Computed values

BiGaS₃, ultrathin sheet; r²SCAN; IP 6.29 eV
orthorhombic ThFe₂CSi (space group Cmcm, No. 63), (1 0 0) face, 7.7 Å thick; r2SCAN+rVV10; computed Eg 0.00 eV
hcp copper (space group P6₃/mmc, No. 194), with +2% equibiaxial strain applied parallel to (0001); PBEsol; lattice constant a 2.564 Å; lattice parameter c 4.079 Å
monoclinic Ba₂LaTaO₆ (space group C2/m, No. 12), (0 1 0) face, 12.3 Å thick; PBE; IP 4.89 eV
trigonal ordered HgSe₀.₅Te₀.₅ (space group P3m1, No. 156), (112̄0) face, 4.4 Å thick; LDA; average nearest-neighbor distance 2.580 Å; slab thickness between the outermost nuclei 2.939 Å; shortest interatomic distance 2.532 Å
cubic zirconium nitride fluoride (ZrNF) (space group F4̄3m, No. 216), (1 1 0) face, 7.3 Å thick; HSE06; computed minimum direct energy gap 4.518 eV
cubic CoPd (space group Fd3̄m, No. 227); PBE; N(E) within ~0.2 eV of EF 1.132 states/eV per atom; spin polarization ratio near the Fermi energy -73.27 %; largest single-site spin moment (m_max) 1.982 μB [measured: CoPd (alloy, Fm-3m): ordered moment 2 μB (for Co, neutron diffuse scattering)]
tetragonal TaVRu₂ (space group P4/mmm, No. 123), (1 1 0) face, 4.1 Å thick; PBEsol; surface energy σ 2.84 J m⁻²